Calculated properties

Compound & Space group & System & observed & Method & Remark & Result \\
\hline
CsKAgNbS₄ & C2/c & - & - & r²SCAN, without spin-orbit coupling, averaged at 300 K, over all directions & - & mean hole effective mass mh* 2.14 m0 \\
Ca₁₃Cd₄O₁₇ & P4/mmm & - & - & DFT (r2SCAN) & - & net magnetic moment μ 0.00 Bohr magnetons per atom \\
CeZnAsN & P4/nmm & (102) surface & - & DFT (r2SCAN) & on (102), C next to Zn, H to As & r²SCAN co-adsorption energy of adjacent CH₄ fragments 1.32 eV \\
tetragonal BaTiO₃ & - & - & - & the study of doping limits (r²SCAN, against HSE06's band edges) & - & lowest Fermi level attainable by p-type doping, referenced to the VBM 0.86 eV; n-type doping limit below the conduction band minimum -0.92 eV \\
Ag₂TeF₆ & P4₂/mnm & - & - & r²SCAN+rVV10 & - & mean atomic volume 16.8 Å³/atom \\
SbB₃O₆ & R3 & - & - & hybrid DFT (HSE06) & - & calculated band gap 6.24 eV \\
PbI₂ & P6₃/mmc & - & PbI2 (R-3m): volume 41.84 Å³/atom (diffraction) & HSE06+D3 & - & mean atomic volume 39.8 Å³/atom \\
Ag₁₆Mg₈RuSi₇Se₃₂ & P-42m & - & - & HSEsol & - & calculated band-gap energy (incl. SOC) 1.20 eV; volumetric mass density 5.02 g/cm^3; signed distance to the hull of all other phases (positive above) 76 meV per atom \\